Simulation summary

compound  space group  functional  remark  result  measured
Si2C6H18S  C2/c  HSE06  -  computed Eg (direct) 5.64 eV  -
spinel Y2MgS4  -  HSE06  -  computed Eg (direct) 2.76 eV; computed fundamental gap including spin–orbit effects 2.73 eV  Y2MgS4 (phase not stated): band gap 2.38 eV (monoclinic)
Cs3ScF6 (tricesium hexafluoroscandate)  P4/mnc  HSE06  -  computed Eg (direct) 8.67 eV  -
ScF3  Pm-3m  HSE06  -  computed Eg (direct) 9.34 eV  -
BaCd2P2 (barium cadmium phosphide)  P-3m1  HSE06  -  computed Eg (direct) 1.54 eV; computed fundamental gap including spin–orbit effects 1.51 eV  band gap 1.46 eV (powder, photoluminescence)
C2H7B7P2ICl  P2_1/c  HSE06  -  computed Eg (direct) 4.39 eV  -
CaGeN  C2/m  HSE06  -  computed Eg (direct) 1.00 eV  -
TbCrO3  Pnma  HSE06  4f levels left out  computed Eg (direct) 4.51 eV  optical gap 3.27 eV (from a Tauc plot for a direct gap, at an unstated temperature, by diffuse reflectance, on a powder)
α-cristobalite germanium oxide  -  HSE06  -  computed Eg (direct) 5.45 eV; computed fundamental gap including spin–orbit effects 5.45 eV  GeO2 (rutile, P42/mnm): band gap 4.68 eV, band gap 4.68 eV (10 K, optical absorption)
orthorhombic lutetium chromite  -  HSE06  -  computed Eg (direct) 4.53 eV; density 8.60 g/cm3; energy relative to the most stable decomposition products -27 meV/atom  -
Ba2MgB6O12  R-3  HSE06  -  computed Eg (direct) 7.55 eV  -
Ba3Nb2O2(PO4)4  P-1  HSE06  -  computed Eg (direct) 4.99 eV  -
Tutton salt Rb2Cu(SO4)2·6H2O  -  r2SCAN+U+rVV10  -  computed Eg (direct) 2.70 eV  -
ordered AlSb0.5As0.5  I-42d  HSE06  -  computed Eg (direct) 1.83 eV  -
Cu2GaBS4  I-4  HSE06  -  computed Eg (direct) 3.05 eV  -
AgCuS  Pnma  HSE06+D3  -  computed Eg (direct) 1.48 eV; computed fundamental gap including spin–orbit effects 1.45 eV; density 6.78 g/cm3; energy relative to the most stable decomposition products 3 meV/atom  AgCuS (room-temperature orthorhombic (beta), Cmc21): band gap 0.9 eV (optical diffuse reflectance), band gap 1.25 eV (powder, 300 K, diffuse reflectance); AgCuS (stromeyerite, Cmcm): density 6.26 g/cm³ (calculated from X-ray cell)
olivine-type CaYGaO4  Pnma  HSE06  -  computed Eg (direct) 5.37 eV  -
C6H2N2TeBr2  P2_1/c  HSE06  -  computed Eg (direct) 2.42 eV  -
CoCO3  R-3c  r2SCAN  -  computed Eg (direct) 1.77 eV  -
cubic sodium tetraselenophosphate  -  HSE06  -  computed Eg (direct) 2.01 eV  -
BaMg2(PO4)2  R-3  HSE06  -  computed Eg (direct) 7.48 eV  -
Cs2Te5  Cmcm  HSE06  -  computed Eg (direct) 0.91 eV  -
InGaTeS2  Cmc21  HSE06+D3  -  computed Eg (direct) 2.02 eV; density 5.15 g/cm3; energy relative to the most stable decomposition products 25 meV/atom  -
CdSc2O4 (cadmium scandium oxide)  Fd-3m  HSE06  -  computed Eg (direct) 4.49 eV  -
Rb2Al2O(OH)6  Aea2  HSE06  -  computed Eg (direct) 6.30 eV  -
Rb2PtTe2 (rubidium platinum telluride)  Immm  r2SCANh  -  computed Eg (direct) 2.24 eV; computed fundamental gap including spin–orbit effects 1.69 eV; density 5.86 g/cm3; energy relative to the most stable decomposition products -56 meV/atom  -
CsAlO2 (caesium aluminate)  Fd-3m  HSE06  -  computed Eg (direct) 6.15 eV  -
YSc5N6 (yttrium scandium nitride)  C2/m  HSE06  -  computed Eg (direct) 1.85 eV  -
K2Na2Gd4Nb2O13  C2/c  HSE06  -  computed Eg (direct) 5.49 eV  -
Cr5O12  Pbcn  r2SCAN+U  -  computed Eg (direct) 1.89 eV  -
ordered CaMg0.5Hg0.5S2  I-42m  HSE06  -  computed Eg (direct) 3.06 eV; computed fundamental gap including spin–orbit effects 2.95 eV  -
SrSiF6 (strontium fluorosilicate)  R-3m  HSE06  -  computed Eg (direct) 10.07 eV; computed fundamental gap including spin–orbit effects 10.07 eV  -